First-principles data

According to PBEsol+D3(BJ), Ba2O8Si3 (P2_1, no. 4) ((001) biaxial strain, ε = -0.75%) has a strain energy of 0.595 meV/atom and an average in-plane normal stress (+ tensile, − compressive) of -0.861 GPa.

At the LDA level, Hf2ZrN2 (R3m) (at 2.5 GPa) shows an average volume per atom of 13.2 A^3/atom.

According to HSE06, Hg4Mg2PbTe7 (R3m, no. 160) (lattice parameters set to Mg2CdHg4Te7 values) has a theoretical band-gap energy of 0.72 eV.

According to vdW-DF-C09, Pd8Ta (I4/mmm, no. 139) has an average volume per atom of 14.7 A^3/atom.

At the PBEsol level, AlGa4InP6 (Pmm2, no. 25) (+2% strain applied along the [001] axis) shows an average volume per atom of 21.1 A^3/atom.

According to mBEEF, NaLi2AcSb2 (P-3m1) has an average volume per atom of 25.3 A^3/atom.

At the PBEsol level, MnP-type PdSn (-0.8% strain applied along the [010] axis) shows an average volume per atom of 19.0 A^3/atom. As measured, unstrained PdSn (Pnma) has a volume of 18.74 Å³/atom (diffraction).

At the PBEsol level, PtRu3 (I4/mmm, no. 139) shows an average volume per atom of 13.7 A^3/atom.

According to r2SCAN, ordered RhIn0.25Al0.75 (P4/mmm, no. 123) ((001) biaxial strain, ε = -2%) has an a-axis lattice constant of 4.182 Å, a unit cell dimension c of 6.388 Å, a mass density of 9.026 g cm⁻³, an avg. NN distance r_NN of 2.604 Å, a d_min(Al–first shell) of 2.575 Å and a maximum distance from Al to its first-shell neighbors of 3.194 Å.

At the SevenNet-l3i5 (machine-learned potential) level, Y2Se3 (R-3) shows a heat of formation of -1.88 eV atom⁻¹.

According to r2SCAN, Ge2HfO6Sr (F-43m, no. 216) (remark: doubtful) has a reciprocal of the direction-averaged inverse hole effective mass of 1.342 mₑ.

According to LDA, ZrRuMnAl (F-43m) has a net spin moment of 0.47 μB/atom.

According to HSE03, Ir2TiVY (I-4m2, no. 119) has an average volume per atom of 18.4 A^3/atom.

According to evGW0@r2SCAN, GaMg2O6V (R3, no. 146) (lattice parameters set to Mg2InVO6 values) has a theoretical minimum direct energy gap of 4.536 eV.

At the PET-OMat-S (machine-learned potential) level, CoPd3 (P4/nmm) (on the lattice of CoNi3) shows an isotropic shear modulus μ (Hill approximation) of 183.2 GPa, an isotropic Young's modulus in the Voigt–Reuss–Hill (VRH) scheme of 502.3 GPa, an elastic tensor component C11 of 1005 GPa, an elastic tensor component C12 of 370.8 GPa, an elastic tensor component C13 of 579.9 GPa and an elastic tensor component C33 of 773.1 GPa.

At the HSEsol level, BiCsSr (P4/nmm, no. 129) (at 1 GPa) shows a theoretical band-gap energy of 1.41 eV.